First-principles data

Calculations on Hf3C2 [P-3m1] with r2SCAN+SOC yield a computed band gap of 0.00 eV.
Calculations on In4GaSb2As3 [Cm] (+1% (100) biaxial strain) with HSE06 hybrid DFT yield a computed band gap of 0.15 eV.
With vdW-DF, we obtain for Li3PO4 [Pnma] a computed band gap of 6.30 eV. Experiment gives it an optical gap of 8.37 eV (single crystal, 78 K, optical absorption edge at K = 100 cm-1).
With HSE06 hybrid DFT, we obtain for a sheet of Ge2SeTe (+3% uniaxial strain along the shortest lattice vector) a computed band gap of 0.86 eV.
Calculations on Mn2InTaO6 [R3] with HSE06 hybrid DFT yield a computed band gap of 3.70 eV.
Calculations on CuBiO2 [P21/m] with LAK yield a computed band gap of 1.05 eV.
Calculations on MgSnBi2 [I-42d] (at 6 GPa) with r2SCAN meta-GGA yield a computed band gap of 0.15 eV.
Calculations on YCoNi3Sn6 [Cm] (-2% (001) biaxial strain) with PBEsol+DMFT yield a computed band gap of 0.00 eV.